Computed values

DFT (PBEsol) predicts that KNa2AsO4 in I222 (on the lattice of KAg2AsO4) has a G_H of 21.83 GPa, an E_Hill of 55.59 GPa, a VRH Poisson's ratio of 0.273, a longitudinal wave velocity of the polycrystalline aggregate of 4.783 km s⁻¹ and a transverse wave speed c_T in a polycrystalline solid of 2.672 km s⁻¹.
DFT (PBEsol) gives Ta4AlW5 in No. 123 ((100)-plane biaxial strain: +2.4%) a N(E) within ~0.2 eV of E_F of 0.798 states/eV per atom, a ΔE vs. the undeformed cell of 20.70 meV per atom and a mean biaxial stress (tension positive) of 8.189 GPa.
PET-OMat-S (machine-learned potential) gives rock-salt RbH a compression modulus of 11 GPa. Experiment gives it a bulk modulus of 10 GPa (powder, high-pressure X-ray diffraction).
DFT-LDA predicts that CdPb3SSe3 in No. 44 (Imm2 chemical order, 50% hetero-pairs) (remark: doubtful: it includes the strain energy of another functional's geometry) has an E_form of -0.47 eV atom⁻¹.
DD-RSH-CAM predicts that C9H6CrO3 in No. 11 (pressurized to 2 GPa) has a theoretical minimum vertical band gap of 5.922 eV.
DFT (PBEsol) predicts that Ni5CuGa4 in No. 123 ((001)-plane biaxial strain: -1.6%) (remark: doubtful) has a ΔE vs. the undeformed cell of 1.073 meV per atom.
DFT-LDA gives Zr4RuAu in No. 123 a N(E) within ~0.2 eV of E_F of 0.636 states/eV per atom.
r2SCAN meta-GGA gives MnCr2SiSe6 in R3 (+1% biaxial strain in the (0001) plane) a cell volume per atom of 20.8 Å³/atom.
PBEsol+SOC predicts that Cs2WBr6 in No. 225 has a N(E) within ~0.2 eV of E_F of 0.981 states/eV per atom.
r2SCAN+D4 predicts that Cs3Na2Cl3IBr in No. 119 (remark: doubtful: it includes the strain energy of another functional's geometry) has an E_form of -2.00 eV atom⁻¹.
r2SCAN+D3(BJ) gives In4Ge4Te3S in No. 6 an E_form of -0.31 eV atom⁻¹.
DFT (PBEsol) gives Ru2Ni2Cu2AlGa in No. 99 an E_form of -0.13 eV atom⁻¹.